Li3GdAs2 (P-3m1) by DFT-PBEsol → computed VBM–CBM gap 0.00 eV
PdAuNiIn (Pmmm) by DFT (LDA) → computed VBM–CBM gap 0.00 eV
BaFeRhP2 (I-4m2) by optPBE-vdW → computed VBM–CBM gap 0.00 eV
GaAl3Bi4 (P-4m2) by hybrid DFT (HSE06) → computed VBM–CBM gap 0.00 eV
CuTlSe2 (P-4m2), on the lattice of CuInSe2 by DFT (r2SCAN) → computed VBM–CBM gap 0.00 eV
cubic TiC by HSE03 → computed VBM–CBM gap 0.00 eV
AgNaCdSiS4 (I-4), on the lattice of AgCuCdSiS4 by AM05 → computed VBM–CBM gap 1.58 eV
ordered Mg0.5Zn1.5Cu (Cmmm) by HSEsol → computed VBM–CBM gap 0.00 eV
Sc2AlInO6 (P21/c) by DFT (r2SCAN) → computed VBM–CBM gap 4.99 eV
CdZnSi2As4 (I-4), +2% biaxial strain in the (100) plane by hybrid DFT (HSE06) → computed VBM–CBM gap 1.47 eV
GeTe2 (P41212) by DFT (r2SCAN) → computed VBM–CBM gap 0.64 eV; vs lab value: GeTe2 (phase not stated): optical gap 0.82 eV (film, annealed at 100 °C, partly crystallised, Tauc plot)
PbO (P63/mmc) by DFT (r2SCAN) → computed VBM–CBM gap 0.00 eV; vs lab value: PbO (phase not stated): band gap 2.8 eV
LiMn3S4F2 (P-3m1), +1% uniaxial strain along [11-20] by DFT (r2SCAN) → computed VBM–CBM gap 0.00 eV
ZrNiSi2 (P4/nmm) by hybrid DFT (HSE06) → computed VBM–CBM gap 0.00 eV
NbMoCr2C2 (P4mm) by hybrid DFT (HSE06) → computed VBM–CBM gap 0.00 eV
BeZnGe2As4 (I-4) by DFT (r2SCAN) → computed VBM–CBM gap 0.91 eV
marcasite FeS2, -0.75% biaxial strain in the (001) plane by HSEsol → computed VBM–CBM gap 2.28 eV
SrMg5 (P6/mmm), on the lattice of SrIn5 by DFT (r2SCAN) → computed VBM–CBM gap 0.00 eV
Ti2Se (P63/mmc), on the lattice of Ti2S by r²SCAN+SOC → computed VBM–CBM gap 0.00 eV
In4GaP4Sb (Imm2) by hybrid DFT (HSE06) → computed VBM–CBM gap 0.75 eV
ordered Sc0.5Ga0.5N (P3m1), -3% uniaxial strain along [1-100] by hybrid DFT (HSE06) → computed VBM–CBM gap 3.43 eV
CaCdH2O2F2 (Pm) by hybrid DFT (HSE06) → computed VBM–CBM gap 5.02 eV
LiSr2NS (P4/mmm) by hybrid DFT (HSE06) → computed VBM–CBM gap 1.20 eV
CaPtAuIn (R3m) by hybrid DFT (HSE06) → computed VBM–CBM gap 0.00 eV
HgZnSeS (Cc), +1.2% uniaxial strain along [010] by hybrid DFT (HSE06) → computed VBM–CBM gap 1.18 eV
TaNbSi2C4 (P3m1), -3% biaxial strain in the (10-10) plane by HSE12s → computed VBM–CBM gap 0.00 eV
GeSi2 (Imma), +1% uniaxial strain along [010] by r²SCAN0 → computed VBM–CBM gap 1.75 eV
MnTe (F-43m) by hybrid DFT (HSE06) (remark: not the ground state) → computed VBM–CBM gap 1.68 eV; vs lab value: MnTe (zincblende, F-43m): band gap 3.18 eV (film, 10 K)
Hf2Au3Zn (P4mm) by hybrid DFT (HSE06) → computed VBM–CBM gap 0.00 eV
AgHTe (P21/m), on the lattice of NaHTe by vdW-DF3-opt2 (remark: doubtful: the gap is so narrow that the bands may be crossed or inverted) → computed VBM–CBM gap 0.12 eV
Ca3SiO (Imma), -3.6% uniaxial strain along [010], other dimensions held by DFT-PBEsol → computed VBM–CBM gap 0.00 eV; vs lab value: unstrained Ca3SiO (Imma): band gap 0.87 eV (powder, diffuse reflectance)
V2NiSi (P4/mmm) by HISS → computed VBM–CBM gap 0.00 eV